Computed values

Within PET-OMAD-S (machine-learned potential), zinc metasilicate (Imm2, orthorhombic) (-3% uniaxial strain parallel to [010]) is found to have an energy relative to the unstrained structure of 7.653 meV/atom and a uniaxial tensile stress (negative in compression) of -9.448 GPa.
Co3NiGeSi3 (R3, rhombohedral) (-1% equibiaxial strain in (0001)) was studied in DFT-PBEsol, where its DOS within ~0.2 eV of EF equals 0.394 states/eV per atom, its energy relative to the unstrained structure equals 2.786 meV/atom and its average in-plane stress (σxx + σyy)/2 (tensile > 0) equals -4.112 GPa.
α-cristobalite silica (+1% uniaxial strain parallel to [001]) was studied in DFT-PBEsol (remark: without LO-TO splitting), where its top zone-centre optical mode equals 1189 cm^-1. When unstrained SiO2 (P41212) is measured, the highest zone-centre phonon is 1196 cm⁻¹ (powder, infrared spectroscopy).
Zr6C5N (C2/m, monoclinic) (in the Ti6C5N lattice) was studied in DFT (r2SCAN), where its DOS within ~0.4 eV of EF equals 0.157 states/eV per atom.
Within DFT-PBEsol, SnSi2O6 (C2/c) is found to have an a-axis lattice constant of 9.731 angstrom, a lattice parameter b of 8.942 angstrom, a cell length c of 5.377 angstrom, a density of 4.081 g cm⁻³, a mean distance to the closest neighbouring atom of 1.668 angstrom and an interaxial angle β in the conventional cell of 109.6 °.
Within DFT-PBE, K5NBr2 (P4/mmm, tetragonal) is found to have a heat of formation of -0.60 eV/atom.
RuNb3O8 (Immm, orthorhombic) was studied in DFT-PBE, where its DOS within ~0.4 eV of EF equals 0.288 states/eV per atom.
Within DFT (r2SCAN), MnZnAsF (P3m1, trigonal) (at a pressure of 6 GPa) is found to have a volume per atom of 18.2 A^3/atom.
Within DFT-PBE, La2CoHfO6 (Fm-3m, cubic) (remark: not the ground state; doubtful: the run may have ended in a false, metastable or unconverged electronic or spin state) is found to have a net magnetic moment μ of 0.30 Bohr magnetons per atom.
Within DFT-PBE, 2H-silver indium oxide (-2% equibiaxial strain in (0001)) (remark: doubtful: the gap is so narrow that the bands may be inverted) is found to have a hole effective mass (harmonic mean over directions) of 1.181 m0.
1T-ZrSe2 (P-3m1) was studied in rev-vdW-DF2, where its elastic stiffness constant C33 equals 40.31 GPa, its elastic stiffness constant C44 equals 12.68 GPa and its ν (Hill average) equals 0.208.
wurtzite AlN (P63mc) (+3% biaxial strain in the (0001) plane, other dimensions held) was studied in MEAM (force field), where its energy relative to the unstrained structure equals 28.36 meV/atom and its average in-plane stress (σxx + σyy)/2 (tensile > 0) equals 13.44 GPa.
Within DFT-PBEsol, MnHgSSe (P3m1, trigonal) is found to have an a-axis lattice constant of 4.146 angstrom, a cell length c of 6.705 angstrom, a density of 6.099 g cm⁻³, a mean distance to the closest neighbouring atom of 2.445 angstrom, a shortest S–neighbor distance in the first coordination shell of 2.347 angstrom and a distance from sulfur to the furthest atom in its first coordination sphere of 2.561 angstrom.
Within DFT (r2SCAN), Co2GeSi (P2_1, monoclinic) (+1.5% [100] uniaxial strain, lateral dimensions fixed) is found to have a mean distance to the closest neighbouring atom of 2.324 angstrom, a shortest Ge–neighbor distance in the first coordination shell of 2.358 angstrom and a distance from germanium to the furthest atom in its first coordination sphere of 2.836 angstrom.
MnFe2Pt3Ni6 (Pmm2, orthorhombic) was studied in DFT-PBEsol, where its net magnetic moment μ equals 1.21 Bohr magnetons per atom.
Ta2TiC2Si (I4mm) was studied in DFT-PBEsol, where its heat of formation equals -0.45 eV/atom.